Simulation summary

Q: What does PBEsol give for the (10-11) surface of Ti2Pd2Sn (R-3m) (11.1 Å film)?
A: The average DOS within approximately ±0.2 eV of the Fermi level is 0.957 states/eV per atom, the electron spin polarization in an energy window around E_F is 19.04 % and the largest on-site spin moment is 0.766 Bohr magnetons.

Task: estimate the r2SCAN result for O'3-NaNiO2 (C2/m).
Answer: lattice parameter a 5.325 Å, b lattice parameter 2.828 Å, c 5.537 Å, mass per unit volume 4.843 g cm⁻³, average nearest-neighbor distance ⟨d_NN⟩ 2.001 Å and β (conventional cell) 110.8 degrees
In experiments on NaNiO2 (C2/m), a = 5.319, b = 2.845, c = 5.583 Å (Rietveld refinement of powder X-ray and neutron diffraction, on the paper's own axes) and the density is 4.72 g/cm³ (monoclinic low-temperature form).

Task: estimate the r2SCAN result for a neutral gallium-on-zinc antisite in tetragonal Ca₆ZnGa (I4/mmm, no. 139) (32-atom simulation cell, with respect to the elemental phases).
Answer: defect formation enthalpy ΔH_f -0.46 eV

Q: What does LAK give for a neutral magnesium-on-platinum antisite in tetragonal MgPtAl₅ (P4/mmm, no. 123) (28-atom simulation cell, with respect to the elemental phases) (remark: doubtful: it includes the strain energy of another functional's geometry)?
A: The defect formation enthalpy ΔH_f is 4.64 eV.